Q: What does r²SCAN+rVV10 give for the (101) surface plane of Hg$_{2}$PoSe (P2/m, no. 10)?
A: The WF is 4.86 eV.

Q: What does hybrid DFT (HSE06) give for WMn$_{2}$ZnN$_{4}$ (Pmn2$_{1}$, no. 31)?
A: The calculated smallest direct gap is 3.11 eV, the calculated density is 6.72 g/cm^3 and the formation energy with respect to competing phases is -53 meV/atom.

Task: estimate the Boltzmann equation in r²SCAN+rVV10 result for molybdenum sulfide selenide (P$\bar{3}$m1, no. 164) (temperature: 300).
Answer: mean κ$_{lat}$ at T = 300 K obtained by solving the phonon Boltzmann equation with r2SCAN force constants 45.98 W/m-K, lattice thermal conductivity along the least conductive direction at 300 K (BTE, r2SCAN) 1.11 W/m-K, κ$_{L}$,max/κ$_{L}$,min (r2SCAN+vdW, 300 K) 61.7, mean relative phonon linewidth at 300 K (dispersion-corrected r2SCAN) 0.2 % and wave-like tunneling fraction of the lattice thermal conductivity at 300 K from the Boltzmann transport equation with r2SCAN 0.18 %

Q: What does r²SCAN+U+rVV10 give for Cu$_{2}$CaO$_{3}$ (Pmmn, no. 59) (remark: without LO-TO splitting)?
A: The highest phonon wavenumber at q = 0 (without LO–TO splitting) is 644 cm^-1.

Q: What does DFT (PBEsol) give for Nb$_{5}$As$_{4}$Se (P$\bar{6}$m2, no. 187)?
A: The rigidity modulus is 108 GPa and the Young's modulus is 268 GPa.

Task: estimate the r²SCAN+rVV10 result for ZnCdSb$_{2}$ (P2$_{1}$2$_{1}$2$_{1}$, no. 19) (temperature: 300).
Answer: c-axis phonon thermal conductivity κ$_{ph}$ at T = 300 K (Boltzmann transport equation, r²SCAN meta-GGA) 1.23 W/m-K

Task: estimate the DFT (r2SCAN) result for Ta$_{2}$O$_{3}$F$_{3}$ (C2/c, no. 15).
Answer: root mean square Fermi velocity 4.30 10⁵ m/s

Task: estimate the hybrid DFT (HSE06) result for calcium perrhenate (P2$_{1}$3, no. 198).
Answer: calculated E$_{gap}$ 5.86 eV

Task: estimate the DFT (r2SCAN) result for the (100) surface plane of La$_{4}$Si$_{3}$ (I$\bar{4}$3d, no. 220).
Answer: WF 1.99 eV

Q: What does r²SCAN+U give for Ti2TaNbO8 (P1)?
A: The calculated density is 6.10 g/cm^3 and the formation energy with respect to competing phases is 1 meV/atom.

Task: estimate the hybrid DFT (HSE06) result for 3R-CuYO$_{2}$.
Answer: calculated smallest direct gap 4.01 eV and calculated band gap with SOC 3.90 eV
Experimentally, CuYO2 (phase not stated) has an optical gap of 3.5 eV.

Task: estimate the DD-r²SCANH with spin-orbit coupling result for germylrubidium (R3m, no. 160).
Answer: calculated E$_{gap}$ 3.39 eV

Task: estimate the r²SCAN+rVV10 result for Tl2InGaTe4 (I-42m).
Answer: formation energy from the elements -0.46 eV atom⁻¹

Task: estimate the DFT (r2SCAN) result for Be$_{2}$ScYB$_{2}$ (P$\bar{3}$m1, no. 164).
Answer: mean atomic volume 12.8 A^3/atom

Q: What does PBE0 give for NaAlSi$_{6}$OC$_{4}$N$_{14}$ (P1, no. 1)?
A: The mean atomic volume is 13.5 A^3/atom.

Task: estimate the hybrid DFT (HSE06) result for Ir$_{5}$Ag$_{3}$S$_{9}$ (R$\bar{3}$, no. 148).
Answer: formation energy from the elements -0.46 eV atom⁻¹

Task: estimate the DFT (r2SCAN) result for ScNi2B2C (I4/mmm).
Answer: mean atomic volume 10.0 A^3/atom

Task: estimate the DFT (r2SCAN) result for the (11$\bar{2}$1) surface plane of SnRh (P6/mmm, no. 191).
Answer: WF 4.53 eV

Task: estimate the r²SCAN+rVV10 result for CsSrAsSe4 (Pnma).
Answer: bulk modulus K 19 GPa

Q: What does DFT (r2SCAN) give for Pd$_{8}$Sm$_{3}$Sb$_{4}$ (Fm$\bar{3}$m, no. 225)?
A: The Fermi speed is 2.32 10⁵ m/s.

Q: What does DFT (r2SCAN) give for θ-dinickel silicide?
A: The mean atomic volume is 10.7 A^3/atom.
Experimentally, it has a volume of 10.22 Å³/atom (diffraction).

Task: estimate the DFT (r2SCAN) result for Cs$_{2}$GeSi (I$\bar{4}$c2, no. 120).
Answer: magnetic moment 0.00 Bohr magnetons per atom

Q: What does DFT (r2SCAN) give for the (010) surface plane of SnZnO$_{2}$ (Pca2$_{1}$, no. 29)?
A: The specific surface energy is 0.07 J m-2.

Task: estimate the DFT (r2SCAN) result for Ag$_{3}$YOBr$_{3}$Cl (P4/nmm, no. 129).
Answer: bulk modulus K 41 GPa

Q: What does DFT (r2SCAN) give for Co$_{2}$BeO$_{4}$ (Pnma, no. 62)?
A: The calculated density is 5.61 g/cm^3, the formation energy with respect to competing phases is -7 meV/atom and the cohesive energy of the solid is 5.32 eV atom⁻¹.

Task: estimate the DFT (r2SCAN) result for BeSiP2 (Pmc21) (temperature: 300).
Answer: c-axis phonon thermal conductivity κ$_{ph}$ at T = 300 K (Boltzmann transport equation, r²SCAN meta-GGA) 97.81 W/m-K

Task: estimate the DFT (r2SCAN) result for the (132) surface plane of Ta$_{6}$O (C2/c, no. 15).
Answer: specific surface energy 2.49 J m-2

Task: estimate the full matrix elements in PBEsol, on HSE06's bands result for 2H-molybdenum diselenide.
Answer: hole mobility calculated with full matrix elements 160 cm2/V·s

Q: What does HSE06, on the structure from r²SCAN give for WYLa$_{2}$O$_{3}$N$_{3}$ (P2$_{1}$, no. 4)?
A: The electronic contribution to the relative permittivity at the HSE06 level is 5.77.

Q: What does HSE06 with spin-orbit coupling where it matters, over all directions give for Zn$_{2}$CuLuTe$_{4}$ (R3m, no. 160)?
A: The electron effective mass is 0.47 m0.

Q: What does r²SCAN+U give for Ti$_{2}$CuO$_{5}$ (C2/c, no. 15)?
A: The bulk modulus K is 174 GPa.

Q: What does r²SCAN+rVV10 give for NaPS$_{2}$ (Cc, no. 9)?
A: The formation energy from the elements is -0.72 eV atom⁻¹.